| Formula | Space group | Case | Theory | Calculated Eg [eV] | experimental value |
|---|---|---|---|---|---|
| FeIn2O4 | No. 227 | - | LDA | 0.00 | - |
| 1T-HfSe2 | No. 164 | 2D sheet, 1 monolayer | PBE | 0.52 | bulk HfSe2 (P-3m1): band gap 1.1 eV |
| NbTe4 | P4/mcc | - | PBE0 | 0.00 | band gap 0 eV (metallic, no gap) |
| GaP(110) surface | - | 9.6 Å thick | LDA | 0.84 | GaP (F-43m): band gap 2.25 eV (p-type) |
| V(110) surface | No. 229 | 12.7 Å thick | WC | 0.00 | bulk V (Im-3m): band gap 0 eV (a metal, no gap) |
| HfSnSi2O8 | No. 119 | - | HSE06@PBE | 4.40 | - |
| InGa2P3 | P63mc | - | HSE06@PBE | 1.69 | - |
| LiMg2Ga | No. 225 | - | LDA | 0.00 | - |